According to DFT-HSE06, the (001) surface of Ba2Ag2S2Se (C2/m) (5.9 Å film) has an ionization potential of 4.76 eV.
At the r2SCAN+SOC level, a (1 0 0) slab of orthorhombic ordered HfTa0.5Nb0.5Ge (No. 71) (t_film = 5.7 Å) shows a density of states within about 0.2 eV of the Fermi level of 0.999 states/eV per atom.
According to r2SCAN+rVV10, a sheet of rhombohedral SnZrO3 (No. 148) (2L) has a mean distance to the nearest neighbour of 2.106 Å, a height between the outermost atoms of 11.17 Å and a mean spacing of the layers of 6.787 Å.
According to r2SCAN+SOC, a (1 1 0) slab of tetragonal RuPt5Pd4 (No. 123) (t_film = 7.7 Å) (remark: doubtful) has a density of states within about 0.2 eV of the Fermi level of 1.391 states/eV per atom.
At the DFT-r2SCAN level, the (100) surface of Cu3Ge (I4/mmm) (7.3 Å film) shows a density of states within about 0.2 eV of the Fermi level of 0.328 states/eV per atom.
At the r2SCAN+rVV10 level, Zn at the Cu position (next to 3 Ag and 9 Cu) in rhombohedral Ag3Cu2 (No. 166) (1 out of 16) shows a density of states within about 0.4 eV of the Fermi level of 0.286 states/eV per atom.
According to DFT-PBEsol, a neutral Mo vacancy (next to 5 S and 1 Te) in a sheet of Mo3S5Te (supercell size: 27 atoms) has a height between the outermost atoms of 3.532 Å, a mean outward shift of the defect site's first shell of neighbours of -0.068 Å and a largest shift of a host atom of 0.606 Å.
At the DFT-r2SCAN level, a (110) film of Sc2PtSn (thickness: approx. 9 Å, indexing: ordered cell) shows a density of states within about 0.2 eV of the Fermi level of 0.348 states/eV per atom.
According to BEEF-vdW, a (1 0 0) slab of tetragonal ScNi2Ge2 (No. 139) (t_film = 3.9 Å) (remark: doubtful: it includes the strain energy of another functional's geometry) has a surface energy of 1.31 J/m².
According to DFT-PBEsol, EuAl2Ge2 (P-3m1) has a net magnetic moment of 1.37 μB per atom. Measurements on it find a saturation moment per atom of 1.4 μB (trigonal CaAl2Si2-type, single crystal, 2 K, isothermal magnetization).
At the vdW-DF2 level, a (1 0 0) slab of orthorhombic Ta2SnSe4 (No. 44) (t_film = 3.4 Å) (remark: doubtful: it includes the strain energy of another functional's geometry) shows a surface energy of 0.47 J/m².
At the DFT-PBEsol level, CoCu (R3m) shows a density of states within about 0.4 eV of the Fermi level of 0.854 states/eV per atom, a spin polarisation near the Fermi level of -57.82 % and a largest spin moment on one atom of 1.637 μB.
According to BEEF-vdW, orthorhombic Co2Ga3Sn (No. 42) has a volume of 16.0 Å³ per atom.
According to DFT-HSE06, a (1 0 0) slab of monoclinic Ru6Pt (No. 12) (t_film = 4.4 Å) has a density of states within about 0.2 eV of the Fermi level of 1.091 states/eV per atom.
At the PET-MAD-S 1.6 (machine-learned potential) level, orthorhombic Cu2GaBS4 (No. 40) shows a volume of 16.4 Å³ per atom.
At the DFT-r2SCAN level, CuSbSe (P213) shows a formation energy of -0.08 eV per atom.
At the DFT-PBEsol level, a (1 1 0) slab of tetragonal Mn3Co (No. 123) (t_film = 7.9 Å) (remark: doubtful) shows a density of states within about 0.2 eV of the Fermi level of 0.940 states/eV per atom, a spin polarisation near the Fermi level of 30.59 % and a largest spin moment on one atom of 3.074 μB.
At the r2SCAN+rVV10 level, A15 V3Au shows a density of states within about 0.4 eV of the Fermi level of 1.326 states/eV per atom.
According to DFT (LDA), Pt at the Si position in CaF2-type cobalt disilicide (1 out of 16) (remark: doubtful: it includes the strain energy of another functional's geometry) has a substitution energy of 1.07 eV.
According to DFT-r2SCAN, a (1 1 0) slab of tetragonal Zr2CrZn (No. 123) (t_film = 9.2 Å) has a density of states within about 0.2 eV of the Fermi level of 0.715 states/eV per atom, a spin polarisation near the Fermi level of -48.84 % and a largest spin moment on one atom of 3.386 μB.
At the rMS-RPBEl level, Mn at the Ti position in cubic TiTa6W (No. 200) (1 out of 4) shows a density of states within about 0.4 eV of the Fermi level of 0.977 states/eV per atom, a spin polarisation near the Fermi level of 1.08 %, a net spin moment of the cell of 3.837 μB and a largest spin moment on one atom of 3.219 μB.
According to DFT (LDA), TiRuCoGe (F-43m) has a density of states within about 0.4 eV of the Fermi level of 0.764 states/eV per atom, a spin polarisation near the Fermi level of 26.05 % and a largest spin moment on one atom of 0.716 μB.
At the DFT-PBEsol level, orthorhombic ordered ZrIrGa0.5Al0.5 (No. 38) (remark: doubtful: it relaxed to a cell whose proportions differ from the given one's by over 8%) shows a volume of 16.4 Å³ per atom.
At the r2SCAN+rVV10 level, Al at the Pt position in trigonal NbSnPtS6 (No. 156) (1 out of 4) shows a substitution energy of -1.23 eV.